At the SevenNet-l3i5 (machine-learned potential) level, ordered Hf₀.₅Zr₀.₅Si [Pmc2₁, #26] (biaxially strained by +1.6% in the (010) plane) shows a strain energy of 6.924 meV/atom and a half-trace of the in-plane stress tensor (compression negative) of 3.870 GPa. According to AM05, LaPbAlTiO₆ [P4₂/mmc, #131] (remark: doubtful: it includes the strain energy of another functional's geometry) has a heat of formation of -2.9 eV per atom. At the PBE+D3(BJ) level, w-BN (uniaxially strained by +3% along [0001]) shows a calculated E_g^dir of 7.459 eV. Measurements on BN (hexagonal layered, P63/mmc) find a smallest direct gap of 6.36 eV (film, 300 K, photocurrent excitation spectroscopy). According to SevenNet-0 (machine-learned potential), PbSiGe [Cm, #8] (remark: doubtful: it relaxed to a cell whose proportions differ from the given one's by over 8%) has a heat of formation of 0.3 eV per atom. According to SevenNet-l3i5 (machine-learned potential), Sn₃HfZr₂O₉ [Cmmm, #65] has a heat of formation of -2.3 eV per atom. At the PBE level, EuPbS₂ [R3̄m, #166] (biaxially strained by -3% in the (0001) plane) (remark: doubtful: the gap is so narrow that the bands may be crossed or inverted) shows a calculated bandgap of 0.1 eV. At the PBE level, Cr₅FeSe₃Te₃ [P3m1, #156] (-1.5% equibiaxial strain in (0001), other strain components zero) shows a D(E) averaged from about 0.4 eV below to about 0.4 eV above E_F of 0.698 states/eV per atom, a spin polarization near the Fermi level of 19.49 % and a largest on-site spin moment of 3.482 Bohr magnetons. At the MACE-MPA-0 (machine-learned potential) level, Ru4Pt2NiAl7 [P4mm] (-2.4% uniaxial strain along [110]) shows a volume per atom of 13 Å³ per atom.